Calculated properties

When Mo₂Ga₂C (space group P6₃/mmc, #194) is calculated with r2SCAN, the D_calc is 7.89 g/cc, the decomposition energy (negative if stable) is 22 meV per atom, the E_coh per atom is 5.06 eV/atom and the DOS at E_F is 0.35 per eV per atom.

We ran HSE06 on ZnInAsSe (space group Pmn21) (temperature: 300) and found that its maximum directional lattice thermal conductivity κ_lat at room temperature (BTE with HSE06 force constants) is 10.65 W/mK, its directionally averaged lattice thermal conductivity κ_L of the isotopically pure crystal at room temperature from the HSE06 phonon BTE is 10.37 W/mK, its Γ_4ph/Γ_total of heat-carrying modes (300 K, BTE, HSE06) is 11.6 %, its HSE06 BTE mean free path Λ_50 at 50% thermal conductivity accumulation at room temperature is 158.9 nm, its a-axis lattice thermal conductivity at room temperature (BTE, HSE06) is 10.65 W/mK and its b-axis lattice thermal conductivity at room temperature (HSE06, phonon BTE) is 10.45 W/mK.

When Zn₃Al₂O₆ (space group R3m, #160) is calculated with HSE06, the theoretical E_g^dir is 3.50 eV.

When Hf₃Zn₅ (space group Cmmm, #65) is calculated with r²SCAN+rVV10, the shear modulus is 37 GPa and the Young's modulus is 101 GPa.

When BeGeAsP(010) (space group Cc, #9) is calculated with r²SCAN+rVV10, the γ_surf is 1.1 J/m^2.

When CaMg₂Ga₂N₄ (space group Cm, #8) is calculated with r²SCANh, the ε_inf is 5.14, the min ω_opt(Γ) is 114 cm^-1 and the maximum zone-center phonon frequency with LO-TO splitting is 775 cm^-1.

Measurements on CuGaS2 (I-42d) find a thermal conductivity of 9.3 W/(m K) (295 K). When chalcopyrite CuGaS2 (space group I-42d) (temperature: 300) is calculated with HSE06, the phonon thermal conductivity along c at room temperature from Boltzmann transport calculations with the HSE06 hybrid functional is 10.15 W/mK.

When Y₄Pt₃Si (space group Pmm2, #25) is calculated with Eliashberg theory (on r²SCAN's linear response, with PBEsol's spin-orbit correction), the electron–phonon coupling constant times mean square phonon energy (r2SCAN, including any spin–orbit correction) is 96 meV² and the Allen-Dynes logarithmic average frequency ω_ln (r2SCAN, any SOC correction included) is 11.7 meV.

We ran r²SCAN, for one domain at 0 K on wurtz-stannite Cu₂ZnSiS₄ and found that its magnitude of the longitudinal piezoelectric coefficient d_33 along c is 1.8 pC/N.

When 3R-TaS2 (space group R3m) is calculated with r2SCAN, the width of the transparency window above the lowest plasmon is 0.75 eV, the width of the hyperbolic energy window is 0.68 eV, the chroma C* is 8, the L* is 55, the CIE a* is 3 and the b* value is -7.

We ran r2SCAN on BaCdOTe (space group P4/nmm, #129) and found that its formation energy is -1.5 eV/atom.

We ran r2SCAN on antiperovskite Mn3RhN (space group Pm-3m) and found that its maximum local moment m_max is 3.17 μB, its saturation magnetization is 0.00 T, its Fermi-level spin polarization magnitude is 0.00 % and its energy change from FM to the most stable non-FM ordering is -193 meV per magnetic atom.

We ran r2SCAN on La₂Hg₃Sn₃ (space group Pmmm, #47) and found that its shear modulus is 23 GPa and its Young's modulus is 61 GPa.

We ran r2SCAN on Ga₂AlN₃ (space group Imm2, #44) and found that its shear modulus is 119 GPa and its Young's modulus is 297 GPa.

We ran r2SCAN on the (11-20) surface of NiAs-type MnSb (space group P63/mmc) and found that its work function φ is 4.5 eV.

We ran r2SCAN on HfTi₂N (space group Cmmm, #65) and found that its net spin moment is 0.0 μB/atom.

When Ag₂GaTe₃(010) (space group Cc, #9) is calculated with r²SCAN+rVV10 (remark: perhaps lowered by a distortion), the γ_surf is 0.4 J/m^2.

When the (11-20) surface of ZnGaAsS (space group R3m) is calculated with r²SCAN+rVV10, the γ_surf is 0.7 J/m^2.

We ran PBEsol on FeSb₄ (space group C2/m, #12) and found that its net spin moment is 0.0 μB/atom.

We ran r²SCAN+rVV10 on Cu2MgIn2S5 (space group C2221) and found that its net spin moment is 0.0 μB/atom.

Experimentally, Y2CrSbO7 (pyrochlore, Cr/Sb disordered, Fd-3m) has a saturation moment per atom of 0.2355 μB (powder, in a saturating field, SQUID magnetometry). We ran r2SCAN on Y₂CrSbO₇ (space group Imma, #74) (remark: the magnetic order is undecided) and found that its net spin moment is 0.3 μB/atom.

We ran G0W0 from r²SCAN, with the vacuum from r²SCAN on beta-Ge₃N₄(11-20) (space group P6₃/m, #176) and found that its G₀W₀ ionisation potential (IP) is 7.50 eV and its G0W0 electron affinity is 3.49 eV.

We ran strained cells' levels (r²SCAN, without spin-orbit coupling) on Sc₂SnTe₄ (space group Pnma, #62) (temperature: 300, bands: hse06, carriers: holes, doping: 19) and found that its deformation potential E_def of the valence band is 1.7 eV.

We ran r²SCAN+rVV10 on Ca₃YTi₄O₁₂(10-1) (space group Pm, #6) and found that its γ_surf is 1.6 J/m^2.